Computed values

crystal & symmetry & case & experimental value & theory & remark & result \\
\hline
LaErCu2Si2 & P-3m1 & - & - & DFT (r2SCAN) & - & formation enthalpy -0.71 eV atom⁻¹ \\
nickel(III) sulfide & R-3 & - & - & DFT-LDA & doubtful: it includes the strain energy of another functional's geometry & formation enthalpy -0.47 eV atom⁻¹ \\
Ru3Ir2PdNi6 & Pmm2 & on the lattice of Fe3Ir2PdNi6 & - & HSEsol & - & calculated band-gap energy 0.00 eV \\
FeGe2C6P6 & P-3 & at the lattice parameters of FePb2C6P6 & - & rVV10 & - & c33 10.60 GPa; c44 9.74 GPa; Poisson's ratio (Hill) 0.152 \\
Mn3CoFe6Ni6 & I4mm & +3% uniaxial strain parallel to [001] & - & DFT (r2SCAN) & - & magnetic moment 2.08 μ_B/atom \\
Fe6InSb & P4/mmm & - & - & PET-OMat-S (machine-learned potential) & - & arithmetic mean of the Voigt and Reuss shear moduli 56.20 GPa; Hill Young's modulus EH 145.6 GPa; c11 158.6 GPa; c12 102.5 GPa; c13 96.08 GPa; c33 159.2 GPa \\
ordered Cs0.5Rb0.5MgSb0.75As0.25 & I4mm & at the lattice parameters of Cs2K2Mg4Sb3As & - & HISS & - & calculated minimum direct band gap 1.942 eV; reciprocal of the direction-averaged inverse hole effective mass 0.523 m₀; arithmetic mean of the Voigt and Reuss shear moduli 14.02 GPa; Hill Young's modulus EH 34.84 GPa; c11 56.75 GPa; c12 8.15 GPa \\
Ta2MoGe2Si4 & C2 & at 6 GPa & - & PET-OMat-S (machine-learned potential) & - & cell volume per atom 14.4 Å3/atom \\
CaLaPd2As2 & P-3m1 & -0.75% biaxial strain in the (0001) plane & - & WC & - & electronic density of states near the Fermi level (within about 0.2 eV) 0.276 states/eV per atom \\
tetragonal zircon bismuth vanadate & I41/amd & (100) biaxial strain, ε = -1.6% & - & DFT (PBEsol) & - & effective mass of electrons 1.25 m₀ \\
MgHgZnS3 & Imm2 & - & - & hybrid DFT (HSE06) & - & calculated band-gap energy 2.28 eV \\
GdCu2 & Imma & (001) biaxial strain, ε = +1.5% & - & DFT (PBEsol) & - & electronic density of states near the Fermi level (within about 0.2 eV) 0.706 states/eV per atom; spin polarization near the Fermi level -11.16 %; largest on-site spin moment 7.021 μB; strain-induced change in total energy 2.375 meV per atom; mean in-plane stress σ∥ (positive = tensile) 1.521 GPa \\
CaBi2SiO6 & R3 & - & - & SCAN & doubtful: it includes the strain energy of another functional's geometry & formation enthalpy -2.10 eV atom⁻¹ \\
Th3P4-type La3Te4 & - & - & - & HISS & - & calculated band-gap energy 0.00 eV \\
Hf2TaS2Se4 & P3m1 & +0.8% uniaxial strain parallel to [0001] & - & rev-vdW-DF2 & - & cell volume per atom 22.9 Å3/atom \\
ordered MnClBr0.5I0.5 & Cm & up-up-down spin configuration & - & B3PW91 & - & magnetic moment 0.56 μ_B/atom \\
tetradymite-type Sb2SeTe2 & - & -3% (11-20) biaxial strain, out-of-plane dimension fixed & - & rev-vdW-DF2 & - & strain-induced change in total energy 16.79 meV per atom; mean in-plane stress σ∥ (positive = tensile) -3.196 GPa \\
SrNa2SiTe4 & I222 & - & - & WC & - & calculated band-gap energy 1.02 eV \\
W3Pt & Pm-3n & - & - & WC & - & formation enthalpy 0.00 eV atom⁻¹ \\
mercury telluride & P63/mmc & at 1 GPa & - & DFT (PBEsol) & doubtful & mean Fermi velocity ⟨vF⟩ 3.633 10⁵ m/s \\
MnAuLi & I4mm & - & - & DFT-LDA & - & electronic density of states near the Fermi level (within about 0.2 eV) 0.401 states/eV per atom; mean Fermi velocity ⟨vF⟩ 5.229 10⁵ m/s; spin polarization near the Fermi level -27.69 %; largest on-site spin moment 3.600 μB \\
Pb4MgS3Se2 & I4mm & applied [100]–[001] shear of +4.5% & - & r²SCAN+rVV10 & doubtful: the cells may differ in a second way, such as a distortion that only some of them made, so their differences needn't come from the stated change & effective mass of electrons 0.34 m₀ \\
Li2NiBr5 & Cm & - & - & vdW-DF-cx & - & magnetic moment 0.00 μ_B/atom \\
PtNi3Cu2 & P-3m1 & - & - & r²SCAN+rVV10 & - & magnetic moment 0.39 μ_B/atom \\
U2N2Se & P-3m1 & - & - & HSE03 & - & calculated band-gap energy 0.00 eV \\
Cu2CrSiSe4 & Pmn21 & (100) biaxial strain, ε = +1.2% & - & DFT (r2SCAN) & - & calculated band-gap energy 0.00 eV \\
AgZnGaS3 & Cm & - & - & DFT (r2SCAN) & - & calculated minimum direct band gap 1.305 eV \\
calcium orthostannate & Pbam & (001) biaxial strain, ε = +3% & Ca2SnO4 (Pbam): a = 5.754, b = 9.702, c = 3.266 Å (diffraction, on the paper's own axes) & hybrid DFT (HSE06) & - & unit-cell parameter a 5.919 Å; b-axis length 10.05 Å; lattice constant c 3.219 Å; volumetric mass density 4.560 g/cm³; average nearest-neighbor distance 2.174 Å; shortest Ca nearest-neighbour distance 2.382 Å \\
LuGaSn2 & P4/nmm & - & - & DFT (PBEsol) & - & c33 107.2 GPa; c44 22.13 GPa; Poisson's ratio (Hill) 0.339; longitudinal sound speed in the polycrystalline material 3.341 km/s; aggregate shear-wave velocity VS 1.649 km/s; elastic-constant Debye temperature TD 196.0 K \\
BaCdPCl & R3m & - & - & TM & - & effective mass of electrons 0.18 m₀ \\
MgZn5Se2Te4 & P3m1 & - & - & evGW0@r²SCAN & - & calculated band-gap energy 2.14 eV \\
KNa2P & R3m & - & - & DFT (PBEsol) & - & arithmetic mean of the Voigt and Reuss shear moduli 9.58 GPa; Hill Young's modulus EH 23.86 GPa; c11 46.14 GPa; c12 15.76 GPa; c13 2.62 GPa; c33 21.41 GPa \\